DFT results

[DFT-PBE] scandium indium oxide ScIn3O6 [R3, no. 146]: static dielectric constant = 15.4
[DFT-PBE] alpha-Ta2C (10-10), 13.4 Å film: vacuum work function = 3.15 eV
[DFT-r2SCAN] Pb10S8TeSe [P-1, no. 2] (remark: doubtful: it includes the strain energy of another functional's geometry): E_mix (ref. Pb5S4Se and Pb5S4Te, both C2/m) = 2.172 meV atom⁻¹
[DFT (LDA)] Ga3Al2BAsSb5 [P1]: a = 4.130 Å, b lattice parameter = 7.181 Å, c lattice constant = 10.94 Å
[DFT-PBE] Nb-Mn compound NbMn [R-3m, no. 166], (10-10) face, 6.0 Å film (remark: doubtful): surface energy = 2.05 J/m2
[DFT-PBE] Zr2Hf2CN3 [R-3m, no. 166], neutral C vacancy defect (Vac_C), 32-atom cell, from the pure elements: energy of formation = 1.65 eV
[mBJ] CuPt-type AlInP2, Si at the Al position (Si_Al), 1 in 7 (remark: doubtful): total spin moment per cell = 0.480 Bohr magnetons, largest local magnetic moment (spin contribution) = 0.038 Bohr magnetons
[DFT-PBEsol] copper zinc oxide CuZnO2 [Pmma, no. 51], (110) face, 7.9 Å film: nearest-neighbor distance averaged over all atoms = 1.883 Å, geometric slab thickness excluding atomic radii = 5.965 Å, smallest interatomic separation = 1.857 Å
[HSEsol] Ge4H, 2D sheet: electron affinity (EA) = 4.13 eV
[HSE06@PBE] monoclinic ZrO2 (001), 8.0 Å film: ionization potential (IP) = 8.36 eV
[DFT-PBEsol] RhCu2 [I4/mmm], (001) surface, 21.8 Å film: vacuum work function = 4.37 eV
[DFT (LDA)] beta-NiS: V/N = 12.8 Å³ per atom [expt.: volume 14.02 Å³/atom (diffraction)]